DFT results

Formula	Space group	Case	Method	Remark	Result	observed
HfAl5	Cmmm, orthorhombic	under uniaxial strain of -1% in the [001] direction	TPSS	-	density of states within about 0.2 eV of the Fermi level 0.521 states/eV per atom; energy relative to the unstrained cell 0.398 meV/atom; uniaxial stress, positive in tension -1.050 GPa	-
Zr2Ti3Al	R-3m	-	r2SCAN	-	density of states within about 0.2 eV of the Fermi level 1.641 states/eV per atom; Drude plasma energy (mean over directions) 2.857 eV; Drude plasma energy (in the basal plane) 2.690 eV; resistivity times mean free path, ρλ (mean over directions) 13.20 10⁻¹⁶ Ω m²; resistivity times mean free path, ρλ (in the basal plane) 14.59 10⁻¹⁶ Ω m²	-
CaAuZn2Pb	I4mm, tetragonal	-	HSE12s	-	density of states within about 0.2 eV of the Fermi level 0.395 states/eV per atom	-
La2AuZnSi2	P-6m2, hexagonal	-	HSEsol	-	density of states within about 0.2 eV of the Fermi level 0.667 states/eV per atom	-
PdNi2Ga	P4/mmm	-0.8% biaxial strain in the (110) plane	HSE06	doubtful: it relaxed to a cell whose proportions differ from the given one's by over 8%	density of states within about 0.2 eV of the Fermi level 0.240 states/eV per atom; spin polarisation near the Fermi level 5.54 %; largest spin moment on one atom 0.780 μB; energy relative to the unstrained cell 1.589 meV/atom; mean in-plane stress, positive in tension -2.473 GPa	-
Sr2IrCoSi2	P-4m2, tetragonal	-	AM05	-	density of states within about 0.2 eV of the Fermi level 0.545 states/eV per atom	-
BaPdGe3	I4mm, tetragonal	-	r2SCAN+D3(BJ)-ATM	-	density of states within about 0.2 eV of the Fermi level 0.378 states/eV per atom	-
W3N	P6322	-	rev-vdW-DF2	-	density of states within about 0.2 eV of the Fermi level 0.542 states/eV per atom	-
Zr3RhGa5	P-62m, hexagonal	-	PBEsol	-	density of states within about 0.2 eV of the Fermi level 0.385 states/eV per atom; shear modulus (Hill average) 75.18 GPa; Young's modulus (Hill average) 191.1 GPa; elastic constant C11 213.8 GPa; elastic constant C12 92.31 GPa; elastic constant C13 105.3 GPa	-
HfTa2S5Se	P3m1	-	optPBE-vdW	-	density of states within about 0.2 eV of the Fermi level 0.484 states/eV per atom	-
ordered Rb0.5K1.5N2F	Cm, monoclinic	at p = 10 GPa	r2SCAN	-	density of states within about 0.2 eV of the Fermi level 0.359 states/eV per atom	-
Hf4InGaN2	P-6m2	-	r2SCAN-L	-	density of states within about 0.2 eV of the Fermi level 0.300 states/eV per atom	-
Fr2CsAgF6	Fm-3m, cubic	-	PBEsol	-	density of states within about 0.2 eV of the Fermi level 0.871 states/eV per atom	-
PtTe	R3m	-	r2SCAN+SOC	-	density of states within about 0.2 eV of the Fermi level 0.441 states/eV per atom	-
PtPd2Au	P4/mmm	on the lattice of PtPd2Cu	HSE06	-	density of states within about 0.2 eV of the Fermi level 0.722 states/eV per atom; mean Fermi velocity 4.874 10⁵ m/s	-
Zr3TaC2N2	R-3m	+3% biaxial strain in the (0001) plane	WC	-	density of states within about 0.2 eV of the Fermi level 0.318 states/eV per atom	-
W	Im-3m, cubic	-	OFR2	-	density of states within about 0.2 eV of the Fermi level 0.439 states/eV per atom; mean Fermi velocity 8.181 10⁵ m/s; Drude plasma energy (mean over directions) 7.609 eV; resistivity times mean free path, ρλ (mean over directions) 8.379 10⁻¹⁶ Ω m²	plasma energy = 7 eV (infrared surface-wave interferometry); W (Im-3m): product of resistivity and mean free path = 10.1 10⁻¹⁶ Ω m² (film, by Fuchs' model, Fuchs-Sondheimer fit of resistivity against thickness)
HfTi2Al4	I4/mmm, tetragonal	-	HSE06	-	density of states within about 0.2 eV of the Fermi level 0.508 states/eV per atom; shear modulus (Hill average) 76.46 GPa; Young's modulus (Hill average) 189.5 GPa; elastic constant C11 211.1 GPa; elastic constant C12 106.5 GPa; elastic constant C13 61.95 GPa	-
Hf3Fe2Ni	P4/mmm	+2% uniaxial strain along [100]	LAK	-	density of states within about 0.2 eV of the Fermi level 0.787 states/eV per atom	-
LaCoAl6	P4/mmm, tetragonal	-	r2SCAN	-	density of states within about 0.2 eV of the Fermi level 0.401 states/eV per atom	-
NiPt	P4/mmm, tetragonal	with the lattice vectors of RuPt	PBEsol	-	density of states within about 0.2 eV of the Fermi level 1.631 states/eV per atom; mean Fermi velocity 3.035 10⁵ m/s; spin polarisation near the Fermi level -64.74 %; largest spin moment on one atom 0.799 μB	unstrained Ni0.5Pt0.5 (alloy, Fm-3m): ordered moment = 0.28 μB (for Ni, magnetic diffuse neutron scattering)
ordered Hf0.5Ti0.5Se2	P2/m, monoclinic	-	LDA	-	density of states within about 0.2 eV of the Fermi level 0.231 states/eV per atom	-
Mg4GaSn	P4/mmm, tetragonal	-	LDA	-	density of states within about 0.2 eV of the Fermi level 0.349 states/eV per atom	-
V6WGe	Pm-3, cubic	-	LDA	-	density of states within about 0.2 eV of the Fermi level 0.815 states/eV per atom	-